| crystal | space group | system | functional | remark | result | measured |
|---|---|---|---|---|---|---|
| Sn2TiBiO6 | Fm-3m | - | DFT (PBEsol) | - | formation enthalpy -1.48 eV per atom | - |
| Sn4GeSi7 | Pm | - | DFT (PBE) | doubtful: the gap is so narrow that the bands may be inverted | mh* (harmonic average over directions) 0.128 m_e | - |
| InBN2 | P3m1 | - | revTPSS | - | theoretical lowest direct bandgap 0.582 eV | - |
| FeAlF5 | Immm | under uniaxial strain of +1.5% in the [010] direction | vdW-DF2 | - | theoretical bandgap 0.69 eV | - |
| ordered PbZr0.5Ti0.5O3 | R3m | - | GW (G₀W₀@PBE) | - | theoretical bandgap 3.81 eV | - |
| PbWSe4 | I41/a | - | r2SCAN+rVV10 | - | C13 30.00 GPa; C33 33.37 GPa; C44 5.53 GPa; Poisson's ratio νH in the Hill approximation 0.397; isotropic aggregate VP 2.602 km s⁻¹; transverse wave speed cT in a polycrystalline solid 1.076 km s⁻¹ | - |
| ordered AlSb0.25As0.75 | P-43m | - | DFT (PBEsol) | - | lowest q = 0 optical phonon frequency ν_opt (minus sign if imaginary) 80.29 cm^-1 | - |
| rhombohedral CsGeBr3 | R3m | - | PBEsol+D3(BJ) | doubtful: this method may have relaxed the cell to another structure than the given one | shear modulus (VRH average) 16.86 GPa; E_Hill 42.56 GPa; C11 51.11 GPa; C12 16.51 GPa; C13 22.12 GPa; C33 45.32 GPa | - |
| delta-MoN | P63mc | - | PET-OMat-S (machine-learned potential) | - | average volume per atom 10.1 Å³ per atom | volume 10.01 Å³/atom (diffraction) |
| gamma-MoC | P-6m2 | -0.5% uniaxial strain along [0001] | DFT (PBE) | - | lowest q = 0 optical phonon frequency ν_opt (minus sign if imaginary) 526.8 cm^-1 | - |
| W3Ru2Al3 | Pmm2 | - | revTPSS | - | density of states within about 0.2 eV of the Fermi energy 0.426 states/eV per atom | - |
| ScInGa2O6 | Cm | - | MACE-MPA-0 (machine-learned potential) | - | bulk modulus K 122 GPa | - |
| NbSe2 | - | two-dimensional (2D) nanosheet, ε = +3% along the shortest lattice translation, zero transverse strain | rev-vdW-DF2 | - | WF 5.13 eV | - |
| ordered Ge0.75Si0.25O2 | Cmmm | biaxial ε∥ = +1%, (001) plane | PET-OMAD-S (machine-learned potential) | - | average volume per atom 9.1 Å³ per atom | - |
| Ti4CN2 | I4/mmm | - | SevenNet-0 (machine-learned potential) | - | C44 130.0 GPa | - |
| CoNi3Si8 | Pmmm | biaxial ε∥ = +0.75%, (001) plane | vdW-DF2 | - | density of states within about 0.4 eV of the Fermi energy 0.200 states/eV per atom | - |
| ThPd | Pnma | under biaxial strain of +1.5% in the (001) plane, other dimensions fixed | DFT (PBEsol) | - | density of states within about 0.2 eV of the Fermi energy 0.879 states/eV per atom; strain-induced change in total energy 7.347 meV per atom; mean in-plane normal stress in the tension-positive convention 3.206 GPa | - |
| YSc2InN4 | I4/mmm | +0.75% uniaxial strain along [100] | PET-MAD-S 1.6 (machine-learned potential) | without LO-TO splitting | maximum zone-center phonon frequency (no LO-TO splitting) 536 cm^-1 | - |
| Pb4GeSn3 | P2 | -2% uniaxial strain along [001] | DFT (PBEsol) | - | theoretical bandgap 0.00 eV | - |
| ordered Ba0.5Ca0.5ZrO3 | Pmm2 | - | DFT (PBEsol) | - | Debye temperature (elastic) 485.1 K | - |
| SiGe | Pmma | - | PET-OMAD-S (machine-learned potential) | - | shear modulus (VRH average) 45.07 GPa; E_Hill 113.0 GPa; Poisson's ratio νH in the Hill approximation 0.254; Vickers hardness predicted by an empirical model 6.805 GPa; isotropic aggregate VP 5.888 km s⁻¹; transverse wave speed cT in a polycrystalline solid 3.383 km s⁻¹ | - |
| PbSnSSe | P4/mmm | +1% uniaxial strain along [110] | PET-OMat-S (machine-learned potential) | - | average volume per atom 27.8 Å³ per atom | - |
| CrI2 | P21 | under biaxial strain of +4.5% in the (010) plane, other dimensions fixed | r2SCAN+D3(BJ) | - | max. atomic spin moment ms 3.841 Bohr magnetons; mean in-plane normal stress in the tension-positive convention 2.172 GPa | unstrained CrI2 (Cmc21): ordered moment 2.95 μB (for Cr, 8 K, time-of-flight neutron powder diffraction) |
| bcc Fe | Im-3m | - | DFT (r2SCAN) | - | C12 153.1 GPa; C44 103.0 GPa; max. atomic spin moment ms 2.787 Bohr magnetons | C12 138.1 GPa (bcc), C44 117 GPa (single crystal, 298 K), ordered moment 2.2 μB (for Fe, polarized neutron diffraction) |